DFT results

CuPbRh₂ (Fm-3m) was studied in LDA+SOC, where its density of states within about 0.2 eV of the Fermi level equals 0.379 states/eV per atom and its mean Fermi velocity equals 5.173 10⁵ m/s.
Within HISS, Au5Sn (R32) (+1.5% uniaxial strain along [0001]) is found to have a volume of 18.4 Å³ per atom. Experimentally, unstrained Au5Sn (R32) has a volume of 17.88 Å³/atom (diffraction).
Within r²SCAN+rVV10, O₂Te (Fdd2) (+1% biaxial strain in the (001) plane) is found to have an energy relative to the unstrained cell of 0.984 meV/atom and a mean in-plane stress, positive in tension of 1.231 GPa.
C₃V₄ (Cmmm) was studied in PET-MAD-S 1.6 (machine-learned potential), where its volume equals 9.8 Å³ per atom.
Within DFT-r2SCAN, C₃N₃NbTi₅ (P4mm) is found to have a density of 5.662 g/cm³, a mean distance to the nearest neighbour of 2.127 Å, a lattice constant a of 3.049 Å, a lattice constant c of 12.94 Å and a mean distance from the Nb site to its 6 nearest neighbours of 2.174 Å.
Pb₅S₃Se₂ (R-3m) (-3% uniaxial strain along [0001]) was studied in DFT-HSE06, where its volume equals 27.4 Å³ per atom.
GaHLi (R-3m) was studied in MACE-MPA-0 (machine-learned potential), where its volume equals 13.7 Å³ per atom.
Ca₂GeP₄Sn (I-4) was studied in DFT (LDA), where its formation energy equals -0.51 eV per atom.
Ag₂Ba₂Br₂SeTe (P4mm) was studied in DFT-PBEsol, where its mean electron effective mass equals 0.33 electron masses.
Within SG4, Be₃SeTe₄Zn₂ (R3m) (-2.25% uniaxial strain along [11-20]) is found to have an energy relative to the unstrained cell of 3.393 meV/atom and a uniaxial stress, positive in tension of -2.071 GPa.
Zn2P (Fm-3m) was studied in DFT-PBEsol, where its volume equals 16.8 Å³ per atom.
Na₂PbSe₂ (P-3m1) was studied in PET-OMAD-S (machine-learned potential) (remark: without LO-TO splitting), where its highest zone-center phonon frequency equals 193 cm⁻¹.
LiK2BiBr6 (R3) was studied in HISS, where its elastic Debye temperature equals 106.6 K.
B11 TiAg (P4/nmm) (+0.8% uniaxial strain along [110]) was studied in DFT-HSE06, where its lowest optical phonon at the zone centre (negative if imaginary) equals 86.84 cm⁻¹.
Within vdW-DF-cx, NiAs-type NbS is found to have a volume of 15.3 Å³ per atom. Experimentally, it has a volume of 15.42 Å³/atom (diffraction).
Within DFT-HSE06, HfN₃Sc₂ (Immm) is found to have a bulk modulus of 240 GPa.